Benchmark for C12H32N2O9 (C2)

Volume. Measurements give 8.25 Å³/atom (120 K, diffraction). Calculations give 7.78 Å³/atom with r2SCAN+rVV10, 7.728 Å³/atom with optB88-vdW, 7.697 Å³/atom with SevenNet-0+D3(BJ) (machine-learned potential), 7.845 Å³/atom with r2SCAN+D3(BJ) and 8.02 Å³/atom with HSE06+D3(BJ).